{"compound": "ordered Rb1.5Cs0.5AgBi", "space_group": "Pm", "method": "DFT (r2SCAN)", "volume [Å³ per atom]": 41.0}
{"compound": "ordered GaTe0.25Se0.75", "space_group": "P6_3mc", "system": "+0.5% uniaxial strain along [1-100]", "method": "DFT (LDA)", "volume [Å³ per atom]": 25.2}
{"compound": "beta-NiZn", "space_group": "Pm-3m", "method": "OFR2", "volume [Å³ per atom]": 11.5, "experiment": "volume = 12.30 Å³/atom (diffraction)"}
{"compound": "NaBaHgBi", "space_group": "F-43m", "system": "+1.5% biaxial strain in the (111) plane", "method": "DFT-PBEsol", "volume [Å³ per atom]": 32.9}
{"compound": "Nb6MnIn", "space_group": "Pm-3", "method": "PET-OMat-S (machine-learned potential)", "volume [Å³ per atom]": 17.7}
{"compound": "Ti4Ir3", "space_group": "R-3", "method": "DFT-PBEsol", "volume [Å³ per atom]": 14.6}
{"compound": "NbTe3", "space_group": "P2_1/m", "method": "rev-vdW-DF2", "volume [Å³ per atom]": 27.1}
{"compound": "TiW3S4Se4", "space_group": "P3m1", "method": "HSE06+D3(BJ)", "volume [Å³ per atom]": 18.1}
{"compound": "Mg2TiHg", "space_group": "P4/mmm", "method": "DFT (r2SCAN)", "volume [Å³ per atom]": 19.1}
{"compound": "Ba2CuO2F2", "space_group": "I4/mmm", "system": "at 8 GPa", "method": "DFT-PBEsol", "volume [Å³ per atom]": 14.5}
{"compound": "CoPtCu5", "space_group": "R3m", "system": "-1.2% biaxial strain in the (0001) plane", "method": "DFT (r2SCAN)", "volume [Å³ per atom]": 12.0}
{"compound": "CaLa2O4", "space_group": "Fd-3m", "method": "DFT (LDA)", "volume [Å³ per atom]": 17.7}
{"compound": "Ta3Ti3WIr5", "space_group": "Cmm2", "system": "at 2.5 GPa", "method": "DFT-PBEsol", "volume [Å³ per atom]": 15.1}
{"compound": "La2CoNiCu2Si4", "space_group": "P4mm", "method": "PET-OMat-S (machine-learned potential)", "volume [Å³ per atom]": 16.6}
{"compound": "NbPt3", "space_group": "P2_1/m", "method": "PET-OMat-S (machine-learned potential)", "volume [Å³ per atom]": 16.0, "experiment": "volume = 15.35 Å³/atom (diffraction)"}
{"compound": "Zn2GeAs3", "space_group": "Cm", "method": "DFT (r2SCAN)", "volume [Å³ per atom]": 22.3}